Within RPBE, rock salt MnO (Fm-3m, cubic) (remark: without LO-TO splitting) is found to have a highest Γ-point phonon frequency of 159 cm-1. Experimentally, MnO (Fm-3m) has a highest zone-centre phonon of 267.8 cm⁻¹ (rock salt, paramagnetic, single crystal, 300 K, inelastic neutron scattering). Within optB88-vdW, rhombohedral Sb2Te3 (remark: without LO-TO splitting) is found to have a highest Γ-point phonon frequency of 161 cm-1. In the lab, it shows a highest zone-centre phonon of 165 cm⁻¹ (rhombohedral, Raman spectroscopy).